Computed values

Mg₃NSb (Pm3̄m), pressurized to 5 GPa / TM / computed minimum direct energy gap 0.862 eV [experimental value: Mg3NSb (Pm-3m): smallest direct gap = 1.3 eV (film, 295 K, optical absorption onset)]
chalcopyrite AgGaSe₂, pressurized to 3 GPa / HSE06 / softest optical mode frequency at q = 0 (negative if unstable) 19.87 cm^-1
VCoSi (F-43m) / HSE06 / computed electronic band gap 1.52 eV
H₃F₂ (P1), pressurized to 4.5 GPa / DD-r2SCANH / computed minimum direct energy gap 14.86 eV
Pd3Ni3Ge2Si (P-62m) / SCAN (remark: doubtful: it includes the strain energy of another functional's geometry) / formation energy from the elements -0.54 eV atom⁻¹
Ti₅VC₃ (P31m) / HSE06 (remark: without LO-TO splitting) / maximum zone-center phonon frequency (no LO-TO splitting) 684 cm^-1
Ba₄SiGeO₈ (Pmn2₁), pressurized to 16 GPa / rigid-ion Morse (force field) / softest optical mode frequency at q = 0 (negative if unstable) -69.21 cm^-1
PdTe₂ (Pnnm) / HSE06 (remark: doubtful: it relaxed to a cell whose proportions differ from the given one's by over 8%) / average volume per atom 25.8 Å³ per atom [experimental value: PdTe2 (P-3m1): volume = 23.90 Å³/atom (113 K, diffraction)]